{"compound": "Ta4WMo", "space_group": "Amm2, no. 38", "method": "r2SCAN", "volume [Å³/atom]": 17.2}
{"compound": "RbICl2", "space_group": "P6_3/mmc, no. 194", "method": "PBEsol", "volume [Å³/atom]": 45.8}
{"compound": "YTlPbI6", "space_group": "P312", "method": "PET-OMat-S (machine-learned potential)", "volume [Å³/atom]": 48.6}
{"compound": "alpha-cristobalite GeO2", "space_group": "P41212", "method": "PET-OMAD-S (machine-learned potential)", "volume [Å³/atom]": 14.8, "experimental value": "GeO2 (P42/mnm): volume 9.20 Å³/atom (diffraction)"}
{"compound": "CsHSe", "space_group": "R3m, no. 160", "method": "PET-OMAD-S (machine-learned potential)", "volume [Å³/atom]": 32.4}
{"compound": "Heusler MnCo2Sb", "method": "optB86b-vdW", "volume [Å³/atom]": 13.3}
{"compound": "MgAu5", "space_group": "P-62m, no. 189", "method": "PET-OMat-S (machine-learned potential)", "volume [Å³/atom]": 17.9}
{"compound": "LiAg2NbSe3S", "space_group": "Cm", "method": "PBE0", "volume [Å³/atom]": 30.0}
{"compound": "chalcopyrite CuAlS2", "method": "PBEsol", "volume [Å³/atom]": 18.0, "experimental value": "volume 18.57 Å³/atom (diffraction)"}
{"compound": "K2BaMo2O8", "space_group": "R-3m, no. 166", "method": "r²SCAN-L", "volume [Å³/atom]": 17.0}
{"compound": "Ba2PtAu", "space_group": "Amm2, no. 38", "system": "under an applied pressure of 6 GPa", "method": "PBEsol", "volume [Å³/atom]": 26.8}
{"compound": "LiNbO3", "space_group": "P4mm, no. 99", "method": "PET-OMat-S (machine-learned potential)", "volume [Å³/atom]": 13.3, "experimental value": "LiNbO3 (R3c): volume 10.55 Å³/atom (diffraction)"}
{"compound": "Ga5P4As", "space_group": "I-4m2, no. 119", "method": "GFN1-xTB (tight binding)", "volume [Å³/atom]": 22.8}
{"compound": "Ni5Sn", "space_group": "C2/m, no. 12", "method": "HSE06", "volume [Å³/atom]": 11.8}
{"compound": "ZrPt2SSe5", "space_group": "P3m1, no. 156", "method": "r²SCAN+D3(BJ)", "volume [Å³/atom]": 21.9}
{"compound": "LaAuZnGa2", "space_group": "I-4m2, no. 119", "method": "PET-OMat-S (machine-learned potential)", "volume [Å³/atom]": 20.7}